First-principles data

| Compound | Symmetry | System | Method | Remark | Result | experiment |
|---|---|---|---|---|---|---|
| SnPbSi2Te6 | P312 | - | r²SCAN | - | density of states within about 0.2 eV of the Fermi energy 0.269 states/eV per atom | - |
| Mn2AlB2 MAB phase | - | +1% biaxial strain in the (001) plane | HSEsol | doubtful: the run may have ended in a false, metastable or unconverged electronic or spin state | density of states within about 0.2 eV of the Fermi energy 0.107 states/eV per atom; spin polarization P close to the Fermi level 99.14 %; largest local magnetic moment (spin contribution) 0.618 μ_B | unstrained Mn2AlB2 (Cmmm): ordered moment 0.71 μB (for Mn, 1.6 K, neutron powder diffraction) |
| Ni2Si | P4/nmm | - | HSE06 | - | density of states within about 0.2 eV of the Fermi energy 0.120 states/eV per atom | - |
| NbCoCu4 | F-43m | - | r²SCAN | - | density of states within about 0.2 eV of the Fermi energy 0.379 states/eV per atom | - |
| Pd4InGaAl4 | C2/m | at 3 GPa | MS-PBEl | - | density of states within about 0.2 eV of the Fermi energy 0.247 states/eV per atom | - |
| Sr4ZnIn | P4/mmm | +2.4% uniaxial strain along [001] | HSE06 | - | density of states within about 0.2 eV of the Fermi energy 0.728 states/eV per atom; E(ε) − E(0) 1.489 meV atom⁻¹; σ_uniaxial (tensile > 0) 0.552 GPa | - |
| La3Sn | Pm-3m | - | mTASK | - | density of states within about 0.2 eV of the Fermi energy 1.060 states/eV per atom | - |
| Zr2Mo3Ir | R-3m | +1.5% shear strain between [11-20] and [1-100] | r²SCAN | - | density of states within about 0.2 eV of the Fermi energy 0.721 states/eV per atom; E(ε) − E(0) 0.828 meV atom⁻¹; shear stress component 0.990 GPa | - |
| Hf2GaC | R-3m | +1.5% uniaxial strain along [11-20], other dimensions held | GGA-PBEsol | - | density of states within about 0.2 eV of the Fermi energy 0.283 states/eV per atom; average band velocity magnitude at EF 6.271 10⁵ m/s; E(ε) − E(0) 3.335 meV atom⁻¹; σ_uniaxial (tensile > 0) 4.464 GPa | - |
| Na2HfAs2 | P-3m1 | - | TPSS | - | density of states within about 0.2 eV of the Fermi energy 0.091 states/eV per atom | - |
| ZrN | P-62m | - | TM | - | density of states within about 0.2 eV of the Fermi energy 0.713 states/eV per atom | - |
| TaRh2 | Cmmm | +1.6% biaxial strain in the (001) plane | HSEsol+SOC | - | density of states within about 0.2 eV of the Fermi energy 0.299 states/eV per atom; E(ε) − E(0) 10.16 meV atom⁻¹; average in-plane normal stress (+ tensile, − compressive) 6.806 GPa | - |
| Hf2GaAl | Fm-3m | - | HSE06 | - | density of states within about 0.2 eV of the Fermi energy 0.932 states/eV per atom; average band velocity magnitude at EF 4.514 10⁵ m/s | - |
| TiSi2-type TiGe2 | - | -1% biaxial strain in the (100) plane | LDA | - | density of states within about 0.2 eV of the Fermi energy 0.335 states/eV per atom; E(ε) − E(0) 3.222 meV atom⁻¹; average in-plane normal stress (+ tensile, − compressive) -3.427 GPa | - |
| TiAuGa2 | P4/mmm | on the lattice of TiAuAl2 | GGA-PBEsol | - | density of states within about 0.2 eV of the Fermi energy 0.465 states/eV per atom; average band velocity magnitude at EF 5.028 10⁵ m/s | - |
| Ti3Ru4Cu | R-3m | - | HSE06 | - | density of states within about 0.2 eV of the Fermi energy 0.410 states/eV per atom | - |
| Ti2CSb | P6_3/mmc | - | LAK | - | density of states within about 0.2 eV of the Fermi energy 0.635 states/eV per atom | - |
| Ti6GaO | R-3 | - | WC | - | density of states within about 0.2 eV of the Fermi energy 0.928 states/eV per atom | - |
| TaW2MoN4 | Amm2 | - | GGA-PBEsol | - | density of states within about 0.2 eV of the Fermi energy 0.436 states/eV per atom; Hill shear modulus 196.0 GPa; E_Hill 502.5 GPa; Poisson's ratio (Voigt–Reuss–Hill average) 0.282; polycrystalline P-wave velocity 6.715 km s⁻¹; polycrystalline transverse sound velocity 3.701 km s⁻¹ | - |
| Ir5Tl | Cmmm | on the lattice of Pt5Tl | GGA-PBEsol | - | density of states within about 0.2 eV of the Fermi energy 1.184 states/eV per atom | - |
| Ca3InO | Pm-3m | - | LDA | - | density of states within about 0.2 eV of the Fermi energy 0.751 states/eV per atom; Hill shear modulus 21.24 GPa; E_Hill 56.78 GPa; elastic stiffness constant C11 64.04 GPa; elastic stiffness constant C12 54.65 GPa; elastic stiffness constant C44 50.52 GPa | - |
| Ag5Sn | P-62m | - | SG4 | - | density of states within about 0.2 eV of the Fermi energy 0.307 states/eV per atom | - |
| C54 TiSi2 | Fddd | - | GGA-PBEsol | - | density of states within about 0.2 eV of the Fermi energy 0.367 states/eV per atom; isotropically averaged Drude plasma energy 5.156 eV; ⟨ρλ⟩ (orientational average) 12.12 10⁻¹⁶ Ω m² | plasma energy 4.2 eV (optical) |
| MgNi2Al | P4/mmm | on the lattice of MgPt2Al | r²SCAN+rVV10 | - | density of states within about 0.2 eV of the Fermi energy 0.538 states/eV per atom; average band velocity magnitude at EF 4.448 10⁵ m/s; isotropically averaged Drude plasma energy 5.344 eV; intraband plasma frequency ωp (E ∥ ab) 5.094 eV; free-carrier plasma energy in the c direction 5.812 eV; ⟨ρλ⟩ (orientational average) 10.23 10⁻¹⁶ Ω m² | - |